{"formula": "Ta4FeCoO12", "sg": "Cmmm, orthorhombic", "xc": "r2SCAN+U and PBEsol+U", "largest ωLO among the polar modes [cm⁻¹]": 873}
{"formula": "ThCr2Si2-type Co2LaP2", "sg": "I4/mmm, tetragonal", "xc": "r2SCAN", "average on-site force constant of La [N/m]": 96, "average on-site force constant of Co [N/m]": 186, "average on-site force constant of P [N/m]": 191}
{"formula": "Zn2SnGeN4", "sg": "Pmn21", "xc": "r2SCAN", "vibrational frequency with the highest IR intensity [cm⁻¹]": 465, "infrared intensity IIR of the strongest IR-active phonon [km/mol]": 1203, "total infrared absorption intensity [km/mol]": 6986, "largest ωLO among the polar modes [cm⁻¹]": 756}
{"formula": "LaVP2O8", "sg": "C2, monoclinic", "case": "T/K = 300", "xc": "r2SCAN+U", "lattice thermal conductivity [W/m·K]": 3.0, "kL (no isotope scattering) [W/m·K]": 3.0, "κph with boundary scattering for 100 nm grains [W/m·K]": 2.3, "phononic thermal diffusivity [mm²/s]": 1.4, "volumetric specific heat at constant volume [MJ/(m³ K)]": 2.17, "heat-capacity-weighted anharmonic phonon linewidth as a percentage of frequency": 2.9}
{"formula": "IrMnTiSi", "sg": "F-43m, cubic", "xc": "r2SCAN", "remark": "without LO-TO splitting", "highest optical phonon frequency at Γ [cm⁻¹]": 313}
{"formula": "CuNd2BaO5", "sg": "P4/mbm, tetragonal", "case": "T/K = 300", "xc": "r2SCAN", "cubic force at classical thermal amplitudes (% of harmonic)": 15, "four-phonon share of heat-carrying phonon scattering in per cent": 8, "percentage contribution of tunneling to thermal conductivity": 12}
{"formula": "Sc2O2S", "sg": "P63/mmc, hexagonal", "case": "T/K = 600", "xc": "r2SCAN", "median mean free path of heat-carrying phonons [nm]": 7.9, "median phonon group velocity (heat-carrying modes) [km/s]": 3.9, "median relaxation time τ of the heat carriers [ps]": 2.2}
{"formula": "AgO", "sg": "P21/c", "xc": "r2SCAN + SOC", "remark": "The undoped crystal's own electrons and holes change the coefficient by 10 μV/K or more up to 10¹⁹ per cm³ at 300 K, up to 10²⁰ at 600 K and up to 10²¹ at 900 K, and the second set's often at heavier doping and lower temperature too. Those values, of which some even have their sign reversed, hang on the gap, and on giving electrons and holes the same relaxation time. r2SCAN usually makes a gap too narrow. HSE06 gives these bands a gap of 0.84 eV", "thermopower S (undoped, best-conducting direction, 300 K) [μV/K]": -371, "thermopower S (undoped, best-conducting direction, 600 K) [μV/K]": -227, "thermopower S (undoped, best-conducting direction, 900 K) [μV/K]": -164, "S (undoped, second-best conducting axis, 300 K) [μV/K]": 49, "S (undoped, second-best conducting axis, 600 K) [μV/K]": 55, "S (undoped, second-best conducting axis, 900 K) [μV/K]": 46}
{"formula": "rocksalt LaSb", "xc": "r2SCAN + SOC", "remark": "The undoped crystal's own electrons and holes change the coefficient by 10 μV/K or more up to 10²⁰ per cm³ at 300 K, up to 10²⁰ at 600 K and up to 10²⁰ at 900 K, and the second set's often at heavier doping and lower temperature too. Those values, of which some even have their sign reversed, hang on the overlap, and on giving electrons and holes the same relaxation time. r2SCAN can close a real gap. HSE06 gives these bands no gap", "300 K conductivity-to-relaxation-time ratio (undoped) [×10¹⁸ per Ω m s]": 29, "600 K conductivity-to-relaxation-time ratio (undoped) [×10¹⁸ per Ω m s]": 31, "900 K conductivity-to-relaxation-time ratio (undoped) [×10¹⁸ per Ω m s]": 35}
{"formula": "CrCo3Mg2S8", "sg": "R-3m, rhombohedral", "case": "T/K = 600", "xc": "r2SCAN", "frequency below which phonons contribute 50% of κL in 100 nm grains [cm⁻¹]": 89, "frequency below which phonons contribute 90% of κL in 100 nm grains [cm⁻¹]": 236}
{"formula": "SnCdAsP", "sg": "R3m, rhombohedral", "case": "T/K = 600", "xc": "r2SCAN+rVV10", "cubic force at classical thermal amplitudes (% of harmonic)": 26, "four-phonon share of heat-carrying phonon scattering in per cent": 36, "percentage contribution of tunneling to thermal conductivity": 2}
{"formula": "Cd2Ge2AsP3", "sg": "C2, monoclinic", "xc": "r2SCAN", "formation enthalpy [eV/atom]": -0.2}
{"formula": "C4H8Br2CdN8", "sg": "P21/c, monoclinic", "xc": "r2SCAN+rVV10 and r2SCAN", "Fröhlich α (electrons)": 2.85, "electron polaron binding energy [meV]": 108, "effective mass of the electron polaron [m_e]": 1.3, "mean longitudinal optical phonon energy [meV]": 36}
{"formula": "LaAg2O4", "sg": "C2/c", "case": "at 300 K", "xc": "r2SCAN", "ω at 50% κph accumulation [cm⁻¹]": 55, "ω at 90% κph accumulation [cm⁻¹]": 124}
{"formula": "YCuSi", "sg": "P63/mmc", "case": "Si 2p3/2 core level", "xc": "HSE06", "EB referred to the Fermi level [eV]": 98.30}
{"formula": "Ca2N", "sg": "R-3m, rhombohedral", "xc": "r2SCAN", "plasma frequency along the a axis [eV]": 3.4, "c-axis plasma frequency [eV]": 0.88, "lab value": "plasma energy 2.78 eV (Drude-Lorentz fit to reflectivity)"}
{"formula": "BaCaMgAs2", "sg": "Cmc21", "xc": "r2SCAN+rVV10 and r2SCAN", "Fröhlich α (electrons)": 1.01, "electron polaron binding energy [meV]": 24, "effective mass of the electron polaron [m_e]": 0.43, "hole polaron coupling constant (Froehlich alpha)": 1.05, "binding energy E_pol of a hole polaron [meV]": 25, "h⁺ polaron eff. mass [m_e]": 0.48}
{"formula": "PdAg2F4", "sg": "I4/mmm, tetragonal", "xc": "r2SCAN", "formation enthalpy [eV/atom]": -1.2}
{"formula": "BeZnSe2", "sg": "P-4m2, tetragonal", "case": "T/K = 300", "xc": "r2SCAN", "median mean free path of heat-carrying phonons [nm]": 110, "median phonon group velocity (heat-carrying modes) [km/s]": 2.4, "median relaxation time τ of the heat carriers [ps]": 41}
{"formula": "omega-Hf", "case": "T/K = 600", "xc": "r2SCAN", "median group velocity of heat-carrying phonons along the direction of highest thermal conductivity [km/s]": 1.8, "τ_median of heat carriers along the axis of largest κ [ps]": 7.6}
{"formula": "Fe6MgGe6", "sg": "P6/mmm, hexagonal", "xc": "r2SCAN", "Mg RMS displacement per axis at 298 K [Å]": 0.111, "Fe RMS displacement per axis at 298 K [Å]": 0.068, "Ge RMS displacement per axis at 298 K [Å]": 0.076}
{"formula": "NiZnF6", "sg": "R-3, rhombohedral", "case": "T/K = 300", "xc": "r2SCAN+U", "lattice thermal conductivity [W/m·K]": 6.5, "kL (no isotope scattering) [W/m·K]": 6.5, "κph with boundary scattering for 100 nm grains [W/m·K]": 4.7, "phononic thermal diffusivity [mm²/s]": 2.2, "volumetric specific heat at constant volume [MJ/(m³ K)]": 3.00, "heat-capacity-weighted anharmonic phonon linewidth as a percentage of frequency": 2.6}
{"formula": "AlZnIrTi", "sg": "F-43m, cubic", "xc": "r2SCAN", "mean longitudinal optical phonon energy [meV]": 23}
{"formula": "GaVF4", "sg": "C2/c", "xc": "r2SCAN+U and HSE06", "largest ωLO among the polar modes [cm⁻¹]": 625}